| formula | space group | system | method | remark | result | experiment |
|---|---|---|---|---|---|---|
| TiPt3S6Se2 | P3m1 | -1.2% biaxial strain in the (0001) plane | PBE+D3(BJ) | - | volume 18.4 Å^3/atom | - |
| BiFeO3 | R3c, #161 | (10-10) biaxial strain, ε_∥ = +2%, ε_⊥ = 0 | DFT-LDA | - | calculated band gap 0.00 eV | - |
| RbMoIn2F6 | Fm-3m, #225 | - | DFT (PBEsol) | doubtful: it includes the strain energy of another functional's geometry | E_f -2.13 eV atom⁻¹ | - |
| W3MoSe4Te4 | Pmm2, #25 | -2% [001] uniaxial strain | PBE+D3(BJ) | - | distance from tungsten to the furthest atom in its first coordination sphere 2.709 Å; mean strain normal to the load axis 0.407 % | - |
| AgGaSSe | - | sheet | DFT (PBE) | doubtful | work function 5.37 eV | - |
| BaIrAgIn2 | I4mm, #107 | +1% [110] uniaxial strain | r2SCAN meta-GGA | - | mean strain normal to the load axis -0.339 % | - |
| CdZnO2 | R3m, #160 | biaxially strained by +0.5% in the (11-20) plane | SevenNet-l3i5+D3(BJ) (machine-learned potential) | - | lowest Γ-point phonon frequency excluding acoustic modes (imaginary reported as negative) 60.82 1/cm | - |
| ZrTiN2 | C2/m | - | LAK | - | calculated band gap 0.00 eV | - |
| RuCoPd2Si8 | P4mm, #99 | - | DFT (PBE) | - | volume 15.1 Å^3/atom | - |
| AlInN2 | P4/mmm, #123 | - | HSE06 hybrid DFT | - | calculated band gap 1.98 eV | Al0.5In0.5N (alloy, wurtzite, P63mc): optical gap 2.56 eV (film, sputtered on sapphire, degenerate n-type 10^20-10^21 cm-3, Burstein-Moss shifted) |
| LiF | - | +0.8% [001] uniaxial strain | DFT (PBEsol) | - | volume 8.0 Å^3/atom | unstrained LiF (Fm-3m): volume 8.17 Å³/atom (diffraction) |
| In2GaN3 | P-3m1 | +2.25% biaxial strain in the (10-10) plane | PW91 | - | volume 12.6 Å^3/atom | - |
| NiCl2 | - | free-standing 2D crystal, in-plane ε_xx = ε_yy = +2.4% | DFT (PBE) | - | E_vac − E_CBM 5.61 eV | - |
| TiCr3O6 | R3 | +2% uniaxial strain along [1-100], other dimensions held | MACE-MPA-0 (machine-learned potential) | - | strain energy per atom 3.378 meV atom⁻¹; uniaxial stress (+ tensile, − compressive) 5.080 GPa | - |
| TiNb3Co4 | P4/mmm, #123 | biaxially strained by +2% in the (001) plane | PW91 | - | DOS within ~0.2 eV of E_F 1.098 states/eV per atom; DOS spin polarization near E_F 19.28 %; largest atomic spin magnetic moment 1.258 μB | - |
| DyCo4C4 | P42/n, #86 | - | DFT (PBE) | - | E_f 0.08 eV atom⁻¹ | - |
| 1T-HfS2 | P-3m1 | - | vdW-DF-cx | - | volume 21.8 Å^3/atom | - |
| Li2MgTa2O7 | I4/mmm | - | MACE-MPA-0+D3(BJ) (machine-learned potential) | - | E_f -2.73 eV atom⁻¹ | - |
| BAlNP | R3m, #160 | biaxially strained by -1% in the (0001) plane | r2SCAN meta-GGA | - | calculated band gap 0.89 eV | - |
| HfZr2N3 | P2/m, #10 | (001) biaxial strain, ε_∥ = +1.5%, ε_⊥ = 0 | SevenNet-0 (machine-learned potential) | - | strain energy per atom 9.583 meV atom⁻¹; average in-plane stress (σ_xx + σ_yy)/2 (tensile > 0) 8.205 GPa | - |
| TiPtS4 | P2/m | on the lattice of ZrPtS4 | HSE06 hybrid DFT | - | calculated minimum direct band gap 1.232 eV | - |
| Cd4Hg2SSe5 | P3m1, #156 | +1% [0001] uniaxial strain | Stillinger-Weber (force field) | - | volume 27.4 Å^3/atom | - |
| TaNbCN | P3m1, #156 | - | optB86b-vdW | - | volume 13.5 Å^3/atom | - |
| GeGa2Sb2Te7 | P3m1, #156 | - | rev-vdW-DF2 | - | ρ 6.369 g/cm3; average nearest-neighbor distance 2.921 Å; lattice parameter along the a axis 4.193 Å; cell length c 23.09 Å; mean distance d_avg of the 6 nearest atoms from the Ga site 2.920 Å | - |
| C54 TiSi2 | Fddd, #70 | biaxially strained by -2.4% in the (010) plane | DFT (PBE) | - | distance from titanium to the furthest atom in its first coordination sphere 2.793 Å; perpendicular strain ε_⊥ along the (010) normal 0.414 % | - |
| Ge2SSe3 | - | free-standing 2D crystal, cell parameters taken from Hf2SSe3 | DFT (PBE) | doubtful: the gap is so narrow that the bands may be crossed or inverted | calculated minimum direct band gap 0.229 eV | - |
| MoVP2I2 | P-6m2, #187 | - | r2SCAN meta-GGA | doubtful | net magnetization 0.50 μB/atom | - |
| HfSiO4 | P63mc, #186 | - | DFT (PBEsol) | - | CBM effective mass 0.65 m_0 | - |
| GaN | - | +1.5% [11-20] uniaxial strain, lateral dimensions fixed | vdW-DF-cx | - | calculated minimum direct band gap 1.689 eV | unstrained GaN (P63mc): band gap 3.45 eV (298 K, direct) |
| Co3Au3Sn2 | P-6m2, #187 | biaxially strained by +3% in the (0001) plane | MS2 | - | net magnetization 0.66 μB/atom | - |
| titanite-type MnSi2O5 | - | antiferromagnetic order between adjacent (001) planes | PBE0 | - | calculated minimum direct band gap 6.050 eV; largest atomic spin magnetic moment 4.143 μB | - |
| ScInGa2O6 | R3, #146 | cell parameters taken from ScInAl2O6 | DFT (PBEsol) | - | average nearest-neighbor distance 1.924 Å; mean distance d_avg of the 6 nearest atoms from the Ga site 1.959 Å | - |